Calculated properties

monoclinic CuPtCo₂O₄ in P2/m was studied in DFT (PBEsol), where its density of states within about 0.2 eV of the Fermi level equals 0.323 states/eV per atom.
Within WC, orthorhombic Cu₂GeTe₃ in Imm2 (at 2 GPa) is found to have a density of states within about 0.2 eV of the Fermi level of 0.177 states/eV per atom.
Within DFT (PBEsol), double perovskite Ba2FeMoO6 in Fm-3m is found to have a density of states within about 0.2 eV of the Fermi level of 0.190 states/eV per atom, a spin polarisation near the Fermi level of -99.99 % and a largest spin moment on one atom of 3.692 μB. Experimentally, it has an ordered moment of 4.1 μB (for Fe, give or take 0.1, at 10 K, by neutron diffraction, on a powder).
Within BEEF-vdW, W5Co in Cmmm (-2.25% uniaxial strain along [100]) is found to have a density of states within about 0.2 eV of the Fermi level of 0.810 states/eV per atom, a spin polarisation near the Fermi level of -29.05 % and a largest spin moment on one atom of 1.286 μB.
rhombohedral YbFe₂O₄ in R3̄m was studied in DFT (PBEsol) (remark: doubtful), where its density of states within about 0.2 eV of the Fermi level equals 1.331 states/eV per atom and its spin polarisation near the Fermi level equals 14.47 %.
Within DFT (PBEsol), orthorhombic NiFe₃O₆ in Cmmm (-4.5% uniaxial strain along [001], other dimensions held) is found to have a density of states within about 0.2 eV of the Fermi level of 0.690 states/eV per atom, a spin polarisation near the Fermi level of -26.80 % and a largest spin moment on one atom of 1.668 μB.
cubic Sn₃ZrO in Pm3̄m was studied in r2SCAN+rVV10, where its density of states within about 0.2 eV of the Fermi level equals 0.408 states/eV per atom.
Within DFT (r2SCAN), orthorhombic Sn₃Si₅ in Pmm2 (on the lattice of Ge3Si5) is found to have a density of states within about 0.2 eV of the Fermi level of 0.057 states/eV per atom.
Within DFT (LDA), 1T-VTe₂ in P3̄m1 (+3% biaxial strain in the (0001) plane) is found to have a density of states within about 0.2 eV of the Fermi level of 0.848 states/eV per atom, a mean Fermi velocity of 2.781 10⁵ m/s, a spin polarisation near the Fermi level of 0.67 % and a largest spin moment on one atom of 0.429 μB.
tetragonal Ba₂AuAg₃Ge₄ in P4̄m2 was studied in BEEF-vdW, where its density of states within about 0.2 eV of the Fermi level equals 0.538 states/eV per atom.
Within DFT (LDA), trigonal Sn₃S₄Te₂ in P3̄m1 (on the lattice of Ti3S4Te2) is found to have a density of states within about 0.2 eV of the Fermi level of 0.402 states/eV per atom.
MgHf4Co5 in P4/mmm was studied in WC, where its density of states within about 0.2 eV of the Fermi level equals 0.985 states/eV per atom.
Within mBEEF, Mg2Zr2Mn in I4/mmm is found to have a density of states within about 0.2 eV of the Fermi level of 0.705 states/eV per atom.
Within DFT (PBEsol), orthorhombic MnFe₃Al₂ in Cmmm (at 6 GPa) is found to have a density of states within about 0.2 eV of the Fermi level of 1.025 states/eV per atom, a spin polarisation near the Fermi level of 40.58 % and a largest spin moment on one atom of 1.557 μB.
Within LDA (VWN), tetragonal LuPb in I4₁/amd is found to have a density of states within about 0.2 eV of the Fermi level of 0.375 states/eV per atom and a mean Fermi velocity of 5.282 10⁵ m/s.
Ag3InSe2 in R32 was studied in DFT (PBEsol), where its density of states within about 0.2 eV of the Fermi level equals 0.140 states/eV per atom.